{"compound": "CuScSe2", "space_group": "P2/m", "method": "r2SCAN shifted to the HSE06 gap", "calculated onset above band gap [eV]": 0.62, "onset of direct absorption at 10 per μm [eV]": 2.20, "direct absorption at 589 nm [per μm]": 4.9, "efficiency of an ideal solar cell 0.5 μm thick by direct absorption [%]": 15.7}
{"compound": "Li2WO4", "space_group": "R-3", "method": "DFT-r2SCAN", "elastic constant (C15) [GPa]": -0.1}
{"compound": "UMn2Ge2", "space_group": "I4/mmm", "method": "DFT-r2SCAN", "states at the Fermi level [per eV per atom]": 0.67}
{"compound": "Ta6NiGa2", "space_group": "P-62m, No. 189", "method": "DFT-r2SCAN", "unscreened plasma energy of free electrons [eV]": 3.08, "least unscreened plasma energy over polarisations [eV]": 1.67, "lowest plasmon [eV]": 20.35, "sunlight absorbed by an opaque piece [%]": 43, "daylight through a 10 nm film [%]": 19, "width of hyperbolic range [eV]": 0.00}
{"compound": "CeAg8Se6", "space_group": "R-3, No. 148", "method": "DFT-r2SCAN", "volume [Å³ per atom]": 23.3}
{"compound": "Ti3Fe2Al3", "space_group": "P-62m", "method": "DFT-r2SCAN", "magnetic moment [μB per atom]": 0.21}
{"compound": "Pd2Pt3B2", "space_group": "C2/m, No. 12", "method": "DFT-r2SCAN", "plasma frequency [eV]": 5.00, "rms Fermi velocity [×10⁵ m/s]": 6.01, "resistivity times mean free path [×10⁻¹⁶ Ω m²]": 12.5, "lowest plasma frequency [eV]": 4.56, "highest plasma frequency [eV]": 5.51, "resistivity times mean free path along best axis [×10⁻¹⁶ Ω m²]": 11.0}
{"compound": "CaLaCu2Ga2", "space_group": "P-3m1", "method": "DFT-r2SCAN", "nearest neighbours (Cu–Ga) [Å]": 2.48, "nearest neighbours (Ca–Cu) [Å]": 3.15, "nearest neighbours (La–Ga) [Å]": 3.23}
{"compound": "CaRu4Sn6", "space_group": "I-42m, No. 121", "method": "DFT-r2SCAN", "elastic constant (C11) [GPa]": 192, "elastic constant (C12) [GPa]": 80.8, "elastic constant (C13) [GPa]": 88.2, "elastic constant (C33) [GPa]": 190, "elastic constant (C44) [GPa]": 66.0, "elastic constant (C66) [GPa]": 45.1}
{"compound": "Sr2Pb3", "space_group": "P4/mbm", "method": "DFT-r2SCAN", "volume [Å³ per atom]": 34.9, "experimental value": "volume = 34.18 Å³/atom (293 K, diffraction)"}
{"compound": "Ba8RhPd2Ag", "space_group": "P2/m", "method": "DFT-r2SCAN", "electrons per atom (filled shells, Ag 4d)": 9.9, "band centre from the Fermi level (filled shells, Ag 4d) [eV]": -5.18}
{"compound": "Ba2NpAmO6", "space_group": "C2/m, No. 12", "method": "r2SCAN+U", "energy above hull [meV/atom]": 8, "density [g/cm³]": 8.33}